DFT results

* Mg2Au in Pnma: r2SCAN dω/dP of the highest-frequency phonon 9.8 cm-1/GPa, Grüneisen parameter of the highest-frequency mode 2.00, minimum of −∂ln ω$_{i}$/∂ln V over modes with ω$_{i}$ ≥ 50 cm-1 -0.5, elastic bulk modulus 60 GPa
* BaGa2O4 in Ama2: r2SCAN dω/dP of the highest-frequency phonon 6.0 cm-1/GPa, Grüneisen parameter of the highest-frequency mode 0.60, minimum of −∂ln ω$_{i}$/∂ln V over modes with ω$_{i}$ ≥ 50 cm-1 -0.25, elastic bulk modulus 81 GPa
* Ca2ScSbO6 in P21/c: r2SCAN dω/dP of the highest-frequency phonon 5.6 cm-1/GPa, Grüneisen parameter of the highest-frequency mode 1.22, minimum of −∂ln ω$_{i}$/∂ln V over modes with ω$_{i}$ ≥ 50 cm-1 0.7, elastic bulk modulus 163 GPa
* barium indium oxide (BaIn$_{2}$O$_{4}$) in P2$_{1}$/m, No. 11: r2SCAN dω/dP of the highest-frequency phonon 9.0 cm-1/GPa, Grüneisen parameter of the highest-frequency mode 1.81, minimum of −∂ln ω$_{i}$/∂ln V over modes with ω$_{i}$ ≥ 50 cm-1 0.5, elastic bulk modulus 110 GPa
* delta-Pd$_{2}$Al$_{3}$: r2SCAN dω/dP of the highest-frequency phonon 4.4 cm-1/GPa, Grüneisen parameter of the highest-frequency mode 1.81, minimum of −∂ln ω$_{i}$/∂ln V over modes with ω$_{i}$ ≥ 50 cm-1 1.35, elastic bulk modulus 141 GPa
* Nb-Ni compound NbNi$_{3}$ in Pmmn, No. 59: r2SCAN dω/dP of the highest-frequency phonon 2.6 cm-1/GPa, Grüneisen parameter of the highest-frequency mode 2.26, minimum of −∂ln ω$_{i}$/∂ln V over modes with ω$_{i}$ ≥ 50 cm-1 1.5, elastic bulk modulus 230 GPa
* K4PbF6 in R-3c: r2SCAN dω/dP of the highest-frequency phonon 9.7 cm-1/GPa, Grüneisen parameter of the highest-frequency mode 0.67, minimum of −∂ln ω$_{i}$/∂ln V over modes with ω$_{i}$ ≥ 50 cm-1 0.4, elastic bulk modulus 25 GPa
* CsCl-type IrGa in Pm-3m: r2SCAN dω/dP of the highest-frequency phonon 2.2 cm-1/GPa, Grüneisen parameter of the highest-frequency mode 3.04, minimum of −∂ln ω$_{i}$/∂ln V over modes with ω$_{i}$ ≥ 50 cm-1 3.04, elastic bulk modulus 244 GPa
* defect chalcopyrite ZnIn$_{2}$Se$_{4}$: r2SCAN+rVV10 dω/dP of the highest-frequency phonon 6.8 cm-1/GPa, Grüneisen parameter of the highest-frequency mode 1.19, minimum of −∂ln ω$_{i}$/∂ln V over modes with ω$_{i}$ ≥ 50 cm-1 -0.2, elastic bulk modulus 38 GPa
* zirconium oxide (Zr$_{3}$O) in R32, No. 155: r2SCAN dω/dP of the highest-frequency phonon 5.8 cm-1/GPa, Grüneisen parameter of the highest-frequency mode 1.86, minimum of −∂ln ω$_{i}$/∂ln V over modes with ω$_{i}$ ≥ 50 cm-1 0.5, elastic bulk modulus 140 GPa
* Co2(SeO3)F2 in Pnma: r2SCAN+U dω/dP of the highest-frequency phonon 3.6 cm-1/GPa, Grüneisen parameter of the highest-frequency mode 0.35, minimum of −∂ln ω$_{i}$/∂ln V over modes with ω$_{i}$ ≥ 50 cm-1 0.0, elastic bulk modulus 80 GPa
* Cd2SiO4 in Fddd: r2SCAN dω/dP of the highest-frequency phonon 5.7 cm-1/GPa, Grüneisen parameter of the highest-frequency mode 0.75, minimum of −∂ln ω$_{i}$/∂ln V over modes with ω$_{i}$ ≥ 50 cm-1 -0.7, elastic bulk modulus 123 GPa; vs observed: bulk modulus = 119.2 GPa (single crystal, 298 K, single-crystal X-ray diffraction in a diamond-anvil cell to 9.51 GPa)
* Mg$_{3}$TeO$_{6}$ in R$\bar{3}$, No. 148: r2SCAN dω/dP of the highest-frequency phonon 6.1 cm-1/GPa, Grüneisen parameter of the highest-frequency mode 1.08, minimum of −∂ln ω$_{i}$/∂ln V over modes with ω$_{i}$ ≥ 50 cm-1 0.2, elastic bulk modulus 137 GPa
* Ba$_{2}$Mn$_{2}$Sb$_{2}$O in P6$_{3}$/mmc, No. 194: r2SCAN+rVV10 dω/dP of the highest-frequency phonon 5.4 cm-1/GPa, Grüneisen parameter of the highest-frequency mode 0.44, minimum of −∂ln ω$_{i}$/∂ln V over modes with ω$_{i}$ ≥ 50 cm-1 0.44, elastic bulk modulus 49 GPa
* zinc tin antimonide (ZnSnSb$_{2}$) in I$\bar{4}$2d, No. 122: r2SCAN+rVV10 dω/dP of the highest-frequency phonon 7.3 cm-1/GPa, Grüneisen parameter of the highest-frequency mode 1.79, minimum of −∂ln ω$_{i}$/∂ln V over modes with ω$_{i}$ ≥ 50 cm-1 -0.4, elastic bulk modulus 50 GPa; vs observed: bulk modulus = 52.6 GPa (polycrystal, from pulse-echo speeds of sound extrapolated to zero porosity)
* Ca-Mg-Sn compound CaMgSn in Pnma, No. 62: r2SCAN dω/dP of the highest-frequency phonon 7.7 cm-1/GPa, Grüneisen parameter of the highest-frequency mode 1.35, minimum of −∂ln ω$_{i}$/∂ln V over modes with ω$_{i}$ ≥ 50 cm-1 0.5, elastic bulk modulus 44 GPa